Calculated properties

Mn2SnS6 (space group C2/m) / PBEsol+SOC / maximum atom-resolved spin moment: 2.942 μB / maximum absolute local orbital moment: 0.003 μB
molybdenum boride (Mo3B2) (space group P4/mbm, tetragonal), yttrium dopant on a molybdenum site (12-fold site), 16.7% Y doping / r2SCAN / cell length a: 6.180 Å / cell parameter along the c axis: 3.195 Å / mean dopant-site bond length (CN = 12): 2.756 Å / relative change in volume per atom: 7.416 %
Hf3NbN4 (space group R-3m), (11-20) surface, 6.3 Å film / optPBE-vdW (remark: doubtful: it includes the strain energy of another functional's geometry) / surface energy γ: 2.71 J/m^2
Ba1 Fe1 O6 Te1(11-20) surface (space group P312, trigonal), 5.1-Å-thick slab / PBEsol / surface energy γ: 0.82 J/m^2
strontium bismuth fluoride (Sr2BiF2) (space group I4/mmm, tetragonal), neutral bismuth vacancy, 25-site supercell / OFR2 / electronic DOS in a window of about ±0.4 eV centered on the Fermi energy: 0.215 states/eV per atom
BaPd2Ga (space group Pmmn) / SevenNet-l3i5 (machine-learned potential) / lowest q = 0 optical phonon frequency ν_opt (minus sign if imaginary): 41.78 cm-1
vanadium tin selenide (VSnSe4) (space group P2/m, monoclinic) / BEEF-vdW (remark: doubtful: the cell and its end members may not have kept one structure) / SnSe2–VSe2 mixing energy (P-3m1 endmembers as reference): 71.89 meV per atom
cesium mercury phosphide (Cs4HgP2) (space group R-3m, rhombohedral), neutral mercury-on-phosphorus antisite, 28-site supercell / r2SCAN / average nearest-neighbor outward relaxation at the defect site: 0.187 Å / maximum atomic displacement in the host lattice: 0.471 Å
As3 Bi1 La4 O4 Ti2 Zn2 (space group Fmm2, orthorhombic) / r2SCAN / volume: 20.1 Å3/atom
calcium lead tin oxide (Ca2PbSnO6) (space group P21/c, monoclinic) / AM05 / directional harmonic mean hole mass ⟨1/mh*⟩⁻¹: 4.195 m_e
Cd4HgS4Se (space group R3m), (11-20) surface, 4.2 Å film / N12 / IP: 5.69 eV
scandium ruthenium phosphide (ScRu2P2) (space group I4/mmm, tetragonal), (100) facet, 6.0-Å-thick slab / HSE06 / electronic DOS in a window of about ±0.2 eV centered on the Fermi energy: 0.419 states/eV per atom
Zr2IBr5 (space group Amm2), S substituting for I, 1 in 4 / LDA (remark: doubtful: it includes the strain energy of another functional's geometry) / substitution energy E_sub: -0.52 eV
GdAuCu4 (space group F-43m), neutral Cu-on-Au antisite, 24-atom cell, from the pure elements / HSE06 (remark: doubtful: it includes the strain energy of another functional's geometry) / defect formation enthalpy ΔHf: 0.95 eV
P2 Sb1 Sn4(10-11) surface (space group R-3m, rhombohedral), 10.5-Å-thick slab / r2SCAN / surface energy γ: 0.43 J/m^2
ZrTi6N7 (space group R-3m) / SOGGA (remark: doubtful: it includes the strain energy of another functional's geometry) / E_f: -1.93 eV/atom
ZrTi4Ir (space group C2/m), (100) surface, 16.1 Å film / PBEsol / work function: 3.54 eV
Si5C (space group P-6m2), O substituting for C, 25% O / PBEsol / electronic DOS in a window of about ±0.4 eV centered on the Fermi energy: 0.145 states/eV per atom
niobium boride (Nb3B2) (space group P4/mbm, tetragonal), zinc dopant on a niobium site (12-fold site), 1/18 substitution / MACE-MPA-0 (machine-learned potential) / substitution energy E_sub: 1.21 eV
3R β-CuCNS (space group R3m, rhombohedral), germanium dopant on a copper site, 1/16 substitution / LDA / computed largest gap near EF: 1.000 eV / computed E_gap (HOMO-LUMO): 0.000 eV [measured: undoped CuCNS (beta, hexagonal (rhombohedral), R3m): band gap 3.6 eV (powder, UV-visible absorption)]
CrPd2O6, neutral Cr-on-Pd antisite in a sheet, 27-atom cell / HSE06 / computed E_gap (HOMO-LUMO): 1.776 eV / total spin magnetic moment of the cell: 8 μB / maximum atom-resolved spin moment: 1.861 μB
MgHfRh4Zn2 intermetallic (space group P4/mmm, tetragonal) / LDA / electronic DOS in a window of about ±0.4 eV centered on the Fermi energy: 0.410 states/eV per atom
RhSnTe (space group P21/c), (100) surface, 11.8 Å film / r2SCAN / surface energy γ: 0.70 J/m^2
Pb6 S3 Se1 Te2 (space group C2, monoclinic) / r2SCAN / Pb3S2Te–Pb3Se2Te mixing energy (Immm endmembers as reference): 1.280 meV per atom